Computed values

Within RPBE, AlPt2Sc in Fm-3m, No. 225 (compare: mixture) is found to have a bandgap computed using the RPBE functional of 0.00 eV.
BaRh2Zn in R-3m, No. 166 (compare: structure) was studied in RPBE, where its bandgap computed using the RPBE functional equals 0.00 eV.
In the lab, Fe2SiTi (full Heusler L2_1, Fm-3m) shows a band gap of 0.4 eV (film, 300 K, optical absorption). Within RPBE, L21 Fe2SiTi (compare: mixture) is found to have a bandgap computed using the RPBE functional of 0.38 eV.
F6GaLiTl2 in Fm-3m, No. 225 (compare: mixture) was studied in RPBE, where its bandgap computed using the RPBE functional equals 4.55 eV.
CeMgF6 in Fm-3m (compare: mixture) was studied in RPBE, where its bandgap computed using the RPBE functional equals 2.69 eV.
BaCaCl4 in C2/c (compare: mixture) was studied in RPBE, where its bandgap computed using the RPBE functional equals 5.50 eV.
Within RPBE, BiZnO2Cl in P4mm (compare: mixture) is found to have a bandgap computed using the RPBE functional of 1.98 eV.
Experiment gives MoO5Pb2 (C2/m) a band gap of 4.25 eV (single crystal, optical absorption edge). lanarkite-type MoO5Pb2 (compare: mixture) was studied in RPBE, where its bandgap computed using the RPBE functional equals 3.30 eV.